First-principles data

Pt4Au5 [I4/mmm, no. 139] by DFT (r2SCAN) → volume 16.4 Å³ per atom
Fe7Ni3 [P4/mmm] by DFT (r2SCAN) → volume 11.5 Å³ per atom
LaAsO3 [P21/m] by DFT (r2SCAN) → volume 14.2 Å³ per atom
NdScSe3 [Pnma, no. 62] by r2SCAN+rVV10 → volume 24.4 Å³ per atom
Pr3GaSe2 [C2/m, no. 12] by DFT (r2SCAN) → volume 28.2 Å³ per atom
LiHg3 [P63/mmc, no. 194] by DFT (r2SCAN) → volume 21.5 Å³ per atom
CuSnF6 [P-1] by r2SCAN+U → volume 13.1 Å³ per atom [expt.: volume 13.44 Å³/atom (diffraction)]
CaSn2Sb2 [Cmcm] by r2SCAN+rVV10 → volume 30.3 Å³ per atom
ScIrGe [P-62m, no. 189] by DFT (r2SCAN) → volume 16.4 Å³ per atom
BaYCuS3 [Cmcm, no. 63] by r2SCANh → volume 23.1 Å³ per atom
BaSn2 [P63/mmc, no. 194] by DFT (r2SCAN) → volume 31.9 Å³ per atom [expt.: BaSn2 (P-3m1): volume 34.65 Å³/atom (293 K, diffraction)]
CaCd2Se3 [Cc, no. 9] by DFT (r2SCAN) → volume 30.9 Å³ per atom
BaCoO2 [P3121] by DFT (r2SCAN) → volume 16.6 Å³ per atom [expt.: volume 16.62 Å³/atom (diffraction)]
C14 TaCo2 [P63/mmc, no. 194] by DFT (r2SCAN) → volume 12.8 Å³ per atom [expt.: TaCo2 (Fd-3m): volume 12.59 Å³/atom (diffraction)]
RbPO2F2 [Pnma, no. 62] by DFT-PBEsol → volume 17.4 Å³ per atom [expt.: volume 17.12 Å³/atom (diffraction)]
CdIn3AsTe4 [P1, no. 1] by HSEsol → volume 32.9 Å³ per atom
TiPtZn2 [F-43m, no. 216] by DFT (r2SCAN) → volume 14.5 Å³ per atom
GeTe2 [P21/c, no. 14] by r2SCAN+rVV10 → volume 33.2 Å³ per atom
Ga2AsP [P-4m2, no. 115] by hybrid DFT (HSE06) → volume 21.6 Å³ per atom
RbSrNb2O6 [P4/mmm, no. 123] by r2SCAN+rVV10 → volume 13.1 Å³ per atom
Zn8TeSe7 [F-43m, no. 216] by hybrid DFT (HSE06) → volume 23.9 Å³ per atom
ScSbS3 [Pnma, no. 62] by HSE06+D3 → volume 21.7 Å³ per atom
Pd2ZrIn [Fm-3m] by DFT (r2SCAN) → volume 17.8 Å³ per atom
LiLa2TaO6 [P21/c, no. 14] by DFT (r2SCAN) → volume 12.9 Å³ per atom